Formula & Space group & Case & Method & Remark & Theoretical electronic band gap [eV] & observed \\
\hline
MgB2H8 & P42nm & +1% biaxial strain in the (100) plane & HSE06@PBE & - & 6.67 & - \\
PbSi$_{5}$C$_{3}$Ge$_{3}$ & P3m1, no. 156 & at a pressure of 16 GPa & rev-vdW-DF2 & - & 0.00 & - \\
TiMo3N4 & P-6m2 & - & DFT-PBE & - & 0.00 & - \\
FeCo2Ga & Cmmm & - & DFT (r2SCAN) & - & 0.00 & FeCo2Ga (Fm-3m): band gap = 0 eV (metallic, no gap) \\
CoNiSi4 & C2/m & -4.5% biaxial strain in the (010) plane & DFT (r2SCAN) & - & 0.00 & - \\
W$_{2}$TeO$_{9}$ & Cmmm, no. 65 & +3% shear deformation between [001] and [010] & DFT-PBE & - & 0.60 & - \\
AgInCuSn & Pm, no. 6 & at a pressure of 6 GPa & DFT (r2SCAN) & - & 0.00 & - \\
NbW$_{2}$Mo$_{2}$ & Cm, no. 8 & - & DFT-PBE & - & 0.00 & - \\
Mo$_{3}$TlTe$_{3}$ & P6$_{3}$/m, no. 176 & - & hybrid DFT (HSE06) & - & 0.00 & - \\
MoCo2B4 & Immm & -1% uniaxial strain along [001] & DFT (LDA) & - & 0.00 & - \\
CdHgZn$_{2}$S$_{4}$ & P3m1, no. 156 & (0001) biaxial strain, ε = +1% & GLLB-SC & - & 1.73 & - \\
LiNbO$_{3}$ (LN) & Cc, no. 9 & at a pressure of 12 GPa & HSE06@PBE & - & 5.59 & LiNbO3 (R3c) at ambient pressure: band gap = 4.0 eV (approximate) \\
YSc2In2N5 & R3m & - & DFT-PBE & - & 0.76 & - \\
half-Heusler TiPtSn & F$\bar{4}$3m, no. 216 & (001) biaxial strain, ε = -1.5% & GW (G₀W₀@PBE) & - & 1.03 & - \\
ZnV$_{2}$O$_{6}$ (zinc metavanadate) & C2, no. 5 & (001) biaxial strain, ε = +0.8% & DFT (r2SCAN) & doubtful: this method may have relaxed the cell to another structure than the given one & 2.75 & unstrained ZnV2O6 (C2/m): band gap = 2.09 eV (powder, diffuse reflectance) \\
CsCl-type MgLa & - & (001) biaxial strain, ε = -2% & DFT-PBE & - & 0.00 & unstrained MgLa (Pm-3m): band gap = 0 eV (a metal, no gap) \\
cubic argentous oxide & Pn$\bar{3}$m, no. 224 & - & DFT (r2SCAN) & - & 0.24 & band gap = 1.2 eV \\
MgGeO$_{3}$ (magnesium metagermanate) & P4mm, no. 99 & - & GW (G₀W₀@PBEsol) & - & 3.35 & MgGeO3 (Pbca): optical gap = 5.68 eV (polycrystal, 295 K, diffuse reflectance) \\
Ga$_{3}$AlO$_{6}$ & Cm, no. 8 & (100) biaxial strain, ε = +1% & GW (G₀W₀@PBEsol) & - & 4.32 & Al0.5Ga1.5O3 (alloy, monoclinic beta, C2/m): band gap = 5.15 eV (film, XPS energy loss onset) \\
Sb$_{2}$Te$_{3}$ (antimony tritelluride) & R$\bar{3}$m, no. 166 & at a pressure of 2 GPa & HSEsol & - & 0.00 & Sb2Te3 (tetradymite, R-3m) at ambient pressure: band gap = 0.3 eV (298 K) \\
Sr$_{2}$TiNbO$_{6}$ & P4/mmm, no. 123 & (001) biaxial strain, ε = -2% & DFT (r2SCAN) & - & 0.00 & - \\
Cd$_{3}$Be$_{3}$SSe$_{5}$ & P3m1, no. 156 & (0001) biaxial strain, ε = -4.5% & DFT-PBEsol & - & 0.26 & - \\
HgZnTe$_{2}$ & P3m1, no. 156 & - & DFT-PBE & - & 0.00 & - \\
orthorhombic NaBBr4 & Cmcm, No. 63 & - & AM05 & - & 4.34 & - \\